First-principles data

* Ge4SSe3 in Pmc2_1, under uniaxial strain of -1% in the [100] direction: LDA hole eff. mass (directional harmonic avg.) 0.354 mₑ
* LaSi2 in P6/mmm: PET-OMat-S (machine-learned potential) lowest zone-center optical phonon frequency (negative if imaginary) 99.18 1/cm
* sodium lanthanum titanate (NaLaTi2O6) in I-42m, +1.2% isotropic strain within the (001) plane: MS2 cell volume per atom 11.7 Å^3/atom
* GaAl5N6 in P3m1: revPBE calculated smallest valence-to-conduction band gap at the same k-point 3.530 eV
* ZnCdTe2 in P3m1, pressurized to 1.5 GPa: PBEsol hole eff. mass (directional harmonic avg.) 0.201 mₑ
* CdHgSSe in Pmm2, at the lattice parameters of HgZnSSe: PBEsol average nearest-neighbour interatomic distance 2.459 angstrom, mean distance d_avg of the 4 nearest atoms from the Cd site 2.476 angstrom
* β-silicon nitride in P6_3/m: PET-OMat-S (machine-learned potential) ΔE_f -1.16 eV atom⁻¹; vs experiment: formation enthalpy -828 kJ/mol (powder, 298.15 K, fluorine combustion calorimetry)
* ZrSeTe, ultrathin sheet: PET-MAD-S 1.6 (machine-learned potential) ΔE_f -1.16 eV atom⁻¹
* RePbO3 in P6_3mc: vdW-DF-C09 calculated E_g 0.00 eV
* SnHfSi2O8 in Imm2, +1.6% biaxial strain in the (001) plane: r2SCAN electron effective mass 0.35 mₑ
* MgCuZn4O6 in P3m1, +1.5% biaxial strain in the (0001) plane: PBE net magnetization 0.04 μ_B/atom
* rutile germania: r2SCAN polycrystalline shear modulus in the Voigt-Reuss-Hill approximation 146.9 GPa, E_VRH 368.1 GPa, elastic tensor component C11 323.4 GPa, elastic tensor component C12 182.4 GPa, elastic tensor component C13 177.8 GPa; vs experiment: shear modulus 150.8 GPa (rutile structure, 298 K, isotropic average), Young's modulus 378 GPa (tetragonal, isotropic average), C11 337.2 GPa (rutile structure, 298 K), C12 188.2 GPa (single crystal, ultrasonics), C13 187.4 GPa (rutile structure, 298 K)